Benchmark for K4ZnAs2 (R-3m)

Lattice constant c. Calculations give 26.86 Å with r2SCAN, 26.72 Å with PBEsol and 27.14 Å with PBE. Measurements give 26.866 Å (293 K, diffraction).

Lattice constant a. Calculations give 5.789 Å with PBE, 5.688 Å with PBEsol and 5.735 Å with r2SCAN. Experiment gives 5.753 Å (293 K, diffraction structure refinement) and 5.753 Å (293 K, diffraction).

Volume. Calculations give 33.56 Å³/atom with LDA, 35.51 Å³/atom with PET-OMAD-S (machine-learned potential), 37.26 Å³/atom with MACE-MPA-0 (machine-learned potential), 37.5 Å³/atom with PBE, 36.22 Å³/atom with PET-MAD-S 1.6 (machine-learned potential), 36.31 Å³/atom with PBE+D3, 36.43 Å³/atom with r2SCAN, 38.26 Å³/atom with revPBE, 33.12 Å³/atom with PET-OMAD-S+D3(BJ) (machine-learned potential), 36.44 Å³/atom with rev-vdW-DF2, 37.58 Å³/atom with PET-OMat-S (machine-learned potential), 37.1 Å³/atom with HSE06, 35.64 Å³/atom with PBEsol and 35.65 Å³/atom with r²SCAN+rVV10. In the lab it is 36.67 Å³/atom (293 K, diffraction).